Simulation summary

crystal, symmetry, system, functional, theoretical smallest direct gap [eV], experiment
RbAuBr₃, "C2/m, No. 12", "(0 1 0) surface, 14.9 Å thick film", PBEsol+D3, 0.771, -
α-zinc(II) chloride, -, -, DFT-PBEsol, 4.038, -
wurtzite CdS, P63mc, "(11-20) surface, 4.2 Å film", revPBE, 2.567, bulk CdS (P63mc): band gap 2.53 eV (298 K)
Ge₂CO₂, "I-4m2, No. 119", "isolated sheet, 2 ML", PBE+D3, 1.555, -
GeO₂ (germanium oxide), "I4₁/amd, No. 141", -, PBE+D3, 2.314, "GeO2 (rutile, P42/mnm): band gap 4.68 eV (10 K, optical absorption)"
clinopyroxene magnesium metagermanate, "C2/c, No. 15", -, HSE06@PBE, 4.662, "MgGeO3 (Pbca): optical gap 5.68 eV (polycrystal, 295 K, diffuse reflectance)"
GaAlAsSb, "P3m1, No. 156", "(11-20) surface, 8.5 Å thick film", DFT-HSE06, 1.787, -
BiInSe₃, "C2/m, No. 12", -, HSE06@PBE, 0.754, -
MgZnTe₂, "P3m1, No. 156", -, PW91, 1.217, -
SnGe₂S₃Se₃, "P31m, No. 157", "isolated sheet, layer number N = 1", HSE06@PBE, 1.541, -
Si3GeC2O4, C2, -, r2SCAN+D3(BJ), 2.978, -
InGa₅Te₆, "Cm, No. 8", "isolated sheet, layer number N = 1", DFT (LDA), 1.658, -
HfO₂ (hafnium dioxide), -, "(001) thin film, ~8 Å thick, outermost Hf replaced by Ge", HSE06@PBE, 4.331, -
PbSnI₆, "R3, No. 146", -, HSE06@PBE, 1.420, -
Bi₂S₃ (bismuth trisulfide), "R-3m, No. 166", "isolated sheet, layer number N = 1", HSE03, 1.892, Bi2S3 (Pnma): smallest direct gap 1.7 eV (electrodeposited film)
InAlPAs, "P3m1, No. 156", "(11-20) surface, 4.1 Å thick film", WC, 2.074, -